According to GGA-PBEsol, Sc2Ir3Ga (R-3m, No. 166) has a bulk modulus B_0 of 200 GPa.

According to PET-OMat-S (machine-learned potential), TiNbCuAl5 (P4/mmm, No. 123) has a bulk modulus B_0 of 116 GPa.

At the GGA-PBEsol level, Sc3MnIn2 (P4/mmm) shows a bulk modulus B_0 of 85 GPa.

According to MACE-MPA-0 (machine-learned potential), TiW2Co (Imm2) has a bulk modulus B_0 of 224 GPa.

According to DFT-LDA, HgZnSe2 (Pmc21, No. 26) has a bulk modulus B_0 of 63 GPa.

According to PET-OMat-S (machine-learned potential), Ba2Y2Zn3Ag5 (P1) has a bulk modulus B_0 of 42 GPa.

According to HSE, LaNiCuGa (R3m) has a bulk modulus B_0 of 81 GPa.

At the GGA-PBEsol level, CaTiO3 (R-3) shows a bulk modulus B_0 of 147 GPa. When CaTiO3 (Pnma) is measured, the bulk modulus is 170 GPa (in situ X-ray diffraction equation of state).

According to MACE-MPA-0 (machine-learned potential), Li2CdSnTeSe3 (Cm, No. 8) has a bulk modulus B_0 of 26 GPa.

According to PET-OMat-S (machine-learned potential), Lu2SnSe (R-3m, No. 166) has a bulk modulus B_0 of 63 GPa.

According to GGA-PBEsol, CsCuC2 (P4/mmm) has a bulk modulus B_0 of 30 GPa.

According to DFT-LDA, YCN2F (Cmcm, No. 63) has a bulk modulus B_0 of 104 GPa.

At the MACE-MPA-0 (machine-learned potential) level, CuInAl4O8 (F-43m, No. 216) shows a bulk modulus B_0 of 183 GPa.

According to PET-OMAD-S (machine-learned potential), Ta3Ru (Pm-3n, No. 223) has a bulk modulus B_0 of 221 GPa.

At the GGA-PBEsol level, BaSr3Ag4Sb4 (C2/m, No. 12) shows a bulk modulus B_0 of 48 GPa.

According to SevenNet-0 (machine-learned potential), MgCdBe4Te6 (P3m1, No. 156) has a bulk modulus B_0 of 45 GPa.

At the HSE level, BaPdGeSi2 (I4mm, No. 107) shows a bulk modulus B_0 of 79 GPa.

At the GGA-PBEsol level, HgBe4STe4 (R3m, No. 160) shows a bulk modulus B_0 of 58 GPa.

At the SevenNet-0+D3(BJ) (machine-learned potential) level, In2Ga2S3Se (Cm) shows a bulk modulus B_0 of 32 GPa.

According to GGA-PBEsol, Hf3In (Pm-3n, No. 223) has a bulk modulus B_0 of 116 GPa.

At the Stillinger-Weber (force field) level, Cd4ZnS2Te3 (R3m, No. 160) shows a bulk modulus B_0 of 49 GPa.

According to GGA-PBEsol, Hf3ZrB2S2 (P3m1) has a bulk modulus B_0 of 159 GPa.

According to MACE-MPA-0 (machine-learned potential), PrMn2SiGe (Cmcm) has a bulk modulus B_0 of 87 GPa.

According to PET-OMAD-S (machine-learned potential), MgAgSb (F-43m, No. 216) has a bulk modulus B_0 of 62 GPa.